First-principles data

When calcite-type GaBO3 [R-3c] (+2% biaxial strain in the (10-10) plane) is calculated with PET-MAD-S 1.6 (machine-learned potential), the volume is 8.8 A^3/atom. As measured, unstrained GaBO3 (R-3c) has a volume of 8.53 Å³/atom (100 K, diffraction).
We ran rev-vdW-DF2 on 1T-hafnium diselenide (biaxially strained by -1.5% in the (0001) plane) and found that its volume is 24.7 A^3/atom.
When Ge<sub>2</sub>Al<sub>2</sub>Te<sub>5</sub> [P-3m1, trigonal] is calculated with LDA, the volume is 26.1 A^3/atom.
When monoclinic Nb<sub>6</sub>C<sub>5</sub> [C2/m, monoclinic] (+2.4% axial strain in the [100] direction) is calculated with PET-OMat-S (machine-learned potential), the volume is 12.6 A^3/atom. As measured, unstrained Nb6C5 (C2/m) has a volume of 12.00 Å³/atom (diffraction).
We ran CHGNet 0.3.0 (machine-learned potential) on Ga<sub>5</sub>P<sub>3</sub>As<sub>2</sub> [R3m, rhombohedral] (-0.5% axial strain in the [0001] direction) and found that its volume is 21.8 A^3/atom.
When MgPtAs2 [R3m] is calculated with PW91, the volume is 25.0 A^3/atom.
When RhNiCu [I4mm] is calculated with SCAN, the volume is 11.9 A^3/atom.
When SnSi<sub>3</sub> [P-4m2, tetragonal] is calculated with PBEsol, the volume is 23.2 A^3/atom.